Computed values

- Eu$_3$In$_2$O$_5$F$_2$ in No. 139: SevenNet-l3i5 (machine-learned potential) (remark: without LO-TO splitting) highest zone-center phonon frequency 650 cm⁻¹
- Cu$_2$CaSnSe$_4$ in No. 121: MACE-MPA-0 (machine-learned potential) (remark: without LO-TO splitting) highest zone-center phonon frequency 215 cm⁻¹
- ε-titanium(II) hydride in No. 139, (110) biaxial strain, ε = +0.5%: PET-OMat-S (machine-learned potential) (remark: without LO-TO splitting) highest zone-center phonon frequency 1291 cm⁻¹
- ordered TaMoS$_{3.5}$Se$_{0.5}$ in No. 156, (0001) biaxial strain, ε = +1.5%: PBE+D3(BJ) energy relative to the unstrained cell 6.270 meV/atom, mean in-plane stress, positive in tension 3.756 GPa
- tetrabromogermane in No. 215: LDA (remark: doubtful) mean electron effective mass 0.34 electron masses
- GdAsO$_3$ in No. 14: PBE+U largest spin moment on one atom 6.840 μB
- WZrS3Se in P3m1: PBEsol density of states within about 0.2 eV of the Fermi level 0.285 states/eV per atom
- CuAl2-type chromium diantimonide, nonmagnetic calculation: AM05 density of states within about 0.4 eV of the Fermi level 1.099 states/eV per atom
- Y$_2$ScNb in No. 25: LAK (remark: doubtful: it includes the strain energy of another functional's geometry) formation energy 0.4 eV per atom
- face-centered cubic metallic rhodium: PBE bulk modulus 253 GPa [experimental value: bulk modulus 267 GPa (fcc, 300 K)]
- Mg3NiCr8O16 in Cm: r2SCAN largest spin moment on one atom 2.860 μB
- LiCaGaAs2 in P3m1, -2.4% biaxial strain in the (0001) plane: PBE (remark: without LO-TO splitting) highest zone-center phonon frequency 392 cm⁻¹
- manganese silicide in No. 198, at the lattice parameters of MnGe: PBE net magnetic moment 1.0 μB per atom [experimental value: unstrained MnSi (cubic B20, P213): saturation moment per atom 0.2 μB (single crystal, SQUID magnetometry)]
- ScGe2SbTe5 in P3m1, +2% biaxial strain in the (0001) plane: rev-vdW-DF2 energy relative to the unstrained cell 5.565 meV/atom, mean in-plane stress, positive in tension 1.514 GPa
- tungsten silicide in No. 225: WC density of states within about 0.2 eV of the Fermi level 0.823 states/eV per atom
- InN in F-43m, +2% biaxial strain in the (111) plane: r2SCAN energy relative to the unstrained cell 10.20 meV/atom, mean in-plane stress, positive in tension 5.296 GPa